First-principles data

DFT-r2SCAN predicts that layered perovskite Sr2RuO4 has an elongation of the equilibrium shape of 1, a flatness of the equilibrium shape of 1.17, a share of the equilibrium shape on its main form of face of 40 %, a mean surface energy of the equilibrium shape of 0.93 J/m² and a formation energy of a 5 nm particle of -2.241 eV per atom. r2SCAN+rVV10 predicts that Rb7Ce3GdMnS12 (space group C2) (remark: the magnetic order is undecided) has a net magnetic moment of 0.50 μB per atom. DFT-r2SCAN gives Co3Ni2Pd (space group C2/m) a largest atomic moment of 1.99 μB, a magnetisation of 1.26 T, a size of the spin polarisation at Fermi level of 69 % and a lead of parallel spins over the best other order of 22 meV per magnetic atom. r2SCAN+rVV10 predicts that Rb3CrSe4(001) surface (space group Pnma) has a surface energy of 0.30 J/m². DFT-HSE06 predicts that CuAlTeS (space group I212121) has a volume of 22.9 Å³ per atom. the study of adsorption in HSE06 (starting from r2SCAN's structures) gives BaCdSe2(001) surface (space group Pnma) an adsorption energy of O by HSE06 of 2.00 eV, an adsorption energy of S by HSE06 of 0.73 eV and an adsorption energy of O less that of S by HSE06 of 1.27 eV. r2SCAN+rVV10 predicts that InAlSiTe4 (space group I222) has a density of 4.90 g/cm³, an energy above competing phases of 91 meV/atom and a cohesive energy of 3.32 eV/atom. DFT-r2SCAN gives the (411) surface of Pt8Al (space group I4/mmm) a surface energy of 1.85 J/m². DFT-r2SCAN predicts that Cu3Pd12SnS7(10-11) surface (space group R3m) (remark: on the Pd2SnS side of (10−11), nearest to Pd) has a barrier to splitting gaseous H2 in r2SCAN of 0.03 eV. DFT-r2SCAN predicts that YZr2TaSnC3 (space group P6_3mc) has a formation energy of -0.83 eV per atom. DFT-r2SCAN predicts that the (0001) surface of ScTi8O6 (space group P-3m1) has a work function of 4.64 eV. r2SCAN+U gives Sr2Fe2GeO7 (space group P2_1) a net magnetic moment of 0.00 μB per atom. r2SCAN+rVV10 predicts that Ga5O6N (space group C2/m) has a volume of 10.7 Å³ per atom. DFT-r2SCAN gives TiAl12 (space group Im-3) a bulk modulus of 84 GPa. PBE0 predicts that Ba23Sr6CuO30 (space group P1) (remark: the magnetic order is undecided) has a largest atomic moment of 0.68 μB and a magnetisation of 0.01 T. r2SCAN+rVV10 predicts that Nd3AlBr3 (space group Pm-3m) has a shear modulus of 30 GPa and a Young's modulus of 76 GPa. DFT-r2SCAN gives MnAl (space group C2/m) a largest atomic moment of 3.39 μB, a magnetisation of 0.00 T, a size of the spin polarisation at Fermi level of 0.00 % and a lead of parallel spins over the best other order of -44 meV per magnetic atom. In experiments on MnAl (L1_0, P4/mmm), the saturation magnetisation is 0.704 T. In experiments on MnAl (τ, P4/mmm), the ordered moment is 1.94 μB (for Mn). r2SCAN+U+rVV10 predicts that Li2Co3O6 (space group P-3m1) has a largest atomic moment of 0.94 μB, a magnetisation of 0.00 T and a lead of parallel spins over the best other order of -31 meV per magnetic atom. DFT-r2SCAN gives Ti3Mo2Ru2 (space group R-3m) a net magnetic moment of 0.00 μB per atom. DFT-r2SCAN gives Zr5ZnSn3 (space group Pnma) a shear modulus of 58 GPa and a Young's modulus of 147 GPa. r2SCAN+rVV10 predicts that K2Ti4O9 (space group C2/m) has a net magnetic moment of 0.00 μB per atom. DFT-r2SCAN gives HoHfPt6 (space group P4/mmm) a bulk modulus of 219 GPa. DFT-HSE06 predicts that Sc2Te3 (space group R-3m) has a calculated band gap of 1.13 eV. DFT-r2SCAN gives Ni5Ge3(10-14) surface (space group R-3m) (no spin) a surface energy of 0.63 J/m². r2SCAN+rVV10 gives N-phase NaNbO3 a density-of-states mass of the electrons of 3.11 mₑ, a density-of-states mass of the holes of 15.63 mₑ, an electrons' least distance to the next band, among the states near their edge of 0.00 eV, an electron mass in the lightest direction of 1.01 mₑ, an electron mass in the heaviest direction of 1.43 mₑ and a distance from the electrons' edge to the other spin's of 0.00 eV. r2SCAN+rVV10 gives chalcopyrite MgGeP2 a density of 3.01 g/cm³, an energy above competing phases of 11 meV/atom and a cohesive energy of 3.63 eV/atom. In the lab, MgGeP2 (sphalerite, F-43m) shows a density of 2.92 g/cm³ (298 K, X-ray). r2SCAN, against HSE06's band edges predicts that interstitial hydrogen (H(i)) in CuInSi2P4 (space group I-42m) has a defect's donor level, below the conduction-band bottom of 0.55 eV, a defect's acceptor level, above the valence-band top of 0.49 eV, a defect's deepest level, from the nearer band edge of 0.49 eV and a formation energy of interstitial H⁺ at the valence-band top of 1.30 eV. r2SCANh gives IrSiS (space group P2_1/c) a formation energy of -0.78 eV per atom. DFT-HSE06 predicts that BeSnAs2 (space group Pna2_1) has a calculated least direct gap of 1.25 eV and a calculated band gap with spin-orbit coupling of 1.00 eV. DFT-r2SCAN predicts that TiO2 (space group P-3m1) has a volume of 12.2 Å³ per atom. When TiO2 (P42/mnm) is measured, the volume is 10.38 Å³/atom (diffraction). r2SCAN+rVV10 gives WTeS (space group Cm) a density of 8.53 g/cm³, an energy above competing phases of 45 meV/atom and a cohesive energy of 5.13 eV/atom. r2SCAN+rVV10 predicts that greenockite (CdS) has a flatness of the equilibrium shape of 1, a share of the equilibrium shape on its main form of face of 34 %, a mean surface energy of the equilibrium shape of 0.61 J/m² and a formation energy of a 5 nm particle of -0.660 eV per atom.